DFT results

MgMnZn [#129] was studied in DFT (LDA) (remark: doubtful: it includes the strain energy of another functional's geometry), where its formation enthalpy equals 0.0 eV/atom.
Li₂TeCl₆ [#162] (P3̄1m-ordered, unlike-pair fraction 67%) was studied in vdW-DF3-opt1, where its atomic volume equals 23 A^3/atom.
Within DFT (r2SCAN), Zr3Co4Si4 [Immm] is found to have a unit-cell parameter a of 3.772 Å, a lattice parameter b of 6.426 Å, a unit cell dimension c of 12.66 Å, a density of 6.731 g/cm3, an avg. NN distance r_NN of 2.441 Å and a d_min(Si–first shell) of 2.333 Å.
Within DFT (r2SCAN), Cd₄SiGe₃N₈ [#81] is found to have an atomic volume of 13 A^3/atom.
Within r2SCAN+D4+SOC, Ba₆Au₃Sb₂As [#12] (C2/m atomic arrangement) (remark: doubtful: it includes the strain energy of another functional's geometry) is found to have a formation enthalpy of -1.1 eV/atom.
Within PET-MAD-S 1.6 (machine-learned potential), PbSiAs₂ [#122] is found to have an atomic volume of 25 A^3/atom.
Within DFT (r2SCAN), Ru2Pt7 [P-31m] is found to have a D(E) averaged from about 0.2 eV below to about 0.2 eV above E_F of 1.425 states/eV per atom, a Hill shear modulus of 95.66 GPa, an E_VRH of 258.1 GPa, a stiffness matrix element C11 of 413.2 GPa, a stiffness matrix element C12 of 238.1 GPa and a stiffness matrix element C13 of 202.9 GPa.
Within PET-OMat-S (machine-learned potential), Ta₂W₃ [#139] is found to have a K_0 of 248 GPa.
Nb₄GaC₂P [#187] was studied in DFT (r2SCAN), where its unit-cell parameter a equals 3.239 Å, its unit cell dimension c equals 12.40 Å, its density equals 7.317 g/cm3, its avg. NN distance r_NN equals 2.322 Å, its d_min(C–first shell) equals 2.183 Å and its longest C bond length in the first coordination shell equals 2.234 Å.
Within rVV10, SnMo2Se4Te2 [Cm] is found to have an atomic volume of 25 A^3/atom.
Within TM, BaCuCrAs₂ [#119] (up-up-down magnetic order) is found to have a D(E) averaged from about 0.4 eV below to about 0.4 eV above E_F of 0.699 states/eV per atom, a spin polarisation in the vicinity of the Fermi level of 7.31 %, a maximum local spin moment of 2.699 Bohr magnetons and an E − E(FM start) of 239.6 meV per Cr atom.
Within DFT (r2SCAN), Sn₃SSeTe [#12] (C2-ordered, unlike-pair fraction 57%) (remark: doubtful: the cell's symmetry or starting geometry may have kept it from a lower structure) is found to have an atomic volume of 28 A^3/atom.
Hf₁₀PdPt [#12] was studied in DFT (r2SCAN), where its K_0 equals 117 GPa.
Within hybrid DFT (HSE06), LiMgPtBi [#216] (lattice fixed to that of LiMgPtSb) is found to have a D(E) averaged from about 0.2 eV below to about 0.2 eV above E_F of 0.117 states/eV per atom, a Hill shear modulus of 30.98 GPa, an E_VRH of 85.35 GPa, a stiffness matrix element C11 of 135.0 GPa, a stiffness matrix element C12 of 106.8 GPa and a stiffness matrix element C44 of 52.04 GPa.
Within r2SCAN-L, InBiS₂ [#12] (at 3 gigapascals) is found to have a calculated band gap of 0.0 eV.
C₄H₉NO₄Se [#7] (at 1.5 gigapascals) was studied in rVV10, where its calculated band gap equals 3.4 eV.
AgAu₂CuIn₂ [#156] (lattice fixed to that of NiAu₂CuIn₂) was studied in OFR2, where its calculated band gap equals 0.0 eV.
Within DFT (PBEsol), VFeNi2 [P4/mmm] (+1% biaxial strain in the (001) plane, other dimensions held) (remark: doubtful) is found to have a D(E) averaged from about 0.2 eV below to about 0.2 eV above E_F of 0.820 states/eV per atom, a ⟨v_F⟩ of 1.851 10⁵ m/s, a spin polarisation in the vicinity of the Fermi level of -89.48 %, a maximum local spin moment of 1.587 Bohr magnetons, an elastic strain energy of 2.777 meV/atom and a mean in-plane stress σ_∥ (positive = tensile) of 4.444 GPa.
Within DFT (PBEsol), NbWCo₄ [#216] is found to have an atomic volume of 12 A^3/atom.
Within DFT (r2SCAN), CaAg₂ [#74] is found to have a unit-cell parameter a of 4.682 Å, a lattice parameter b of 7.294 Å, a unit cell dimension c of 8.120 Å, a density of 6.127 g/cm3, an avg. NN distance r_NN of 2.904 Å and a d_min(Ca–first shell) of 3.231 Å. In the lab, it shows a = 4.68, b = 7.26, c = 8.14 Å (diffraction, on the paper's own axes).
Within SevenNet-l3i5 (machine-learned potential), Co₅Ni₃Pt₂ [#38] is found to have a Hill shear modulus of 63.24 GPa, an E_VRH of 172.6 GPa, an isotropic Poisson ratio (VRH) of 0.364, an aggregate compressional wave velocity V_P of 4.992 km/s, an aggregate shear-wave velocity V_S of 2.306 km/s and a Debye characteristic temperature from elastic data of 337.6 K.
MnFePtPd [#44] (lattice fixed to that of MnFePtNi) was studied in hybrid DFT (HSE06), where its calculated band gap equals 0.0 eV.
Co2PtAl4 [R-3m] (R-3m order with 50% unlike pairs) was studied in PET-OMat-S (machine-learned potential), where its aggregate shear-wave velocity V_S equals 3.338 km/s and its Debye characteristic temperature from elastic data equals 459.7 K.
Within hybrid DFT (HSE06), ZrCo₅ [#216] is found to have a net magnetic moment μ of 1.3 Bohr magnetons per atom.
Within DFT (r2SCAN), FeVSb₂O₈F₂ [#2] (lattice fixed to that of FeVP₂O₈F₂) is found to have a maximum local spin moment of 3.070 Bohr magnetons.
HfZrSnS₃Se₃ [#8] (lattice fixed to that of HfZrTiS₃Se₃) was studied in PBE0, where its threshold energy for strong absorption (10 per micrometer) equals 2.610 eV, its power reflection coefficient at 589 nm equals 29.39 %, its real refractive index (589 nm) equals 3.367, its real refractive index (193 nm) equals 2.903 and its imaginary part of the refractive index at 193 nm equals 1.474.
Nb3Pt5 [P4/mmm] was studied in DFT (r2SCAN), where its stiffness matrix element C33 equals 393.6 GPa, its stiffness matrix element C44 equals 118.6 GPa, its isotropic Poisson ratio (VRH) equals 0.309, its aggregate compressional wave velocity V_P equals 4.840 km/s, its aggregate shear-wave velocity V_S equals 2.543 km/s and its Debye characteristic temperature from elastic data equals 336.1 K.
Within CHGNet 0.3.0 (machine-learned potential), ZnZrF6 [R-3m] (on the lattice of CdZrF6) is found to have a Hill shear modulus of 21.80 GPa, an E_VRH of 59.02 GPa, an isotropic Poisson ratio (VRH) of 0.353, an aggregate compressional wave velocity V_P of 5.589 km/s, an aggregate shear-wave velocity V_S of 2.660 km/s and a Debye characteristic temperature from elastic data of 338.5 K.
Within DFT (PBEsol), Al3B4N6As [R3m] is found to have an atomic volume of 9 A^3/atom.
MgSn4N5 [Immm] was studied in hybrid DFT (HSE06), where its atomic volume equals 13 A^3/atom.
Within DFT (PBEsol), MgRh₄Al₃ [#65] is found to have a formation enthalpy of -1.0 eV/atom.
Within DFT (r2SCAN), CdBi2O6 [C2/m] (remark: doubtful: the average over energy may be far from the value at the Fermi level itself, and can even change the other way) is found to have a D(E) averaged from about 0.2 eV below to about 0.2 eV above E_F of 0.298 states/eV per atom.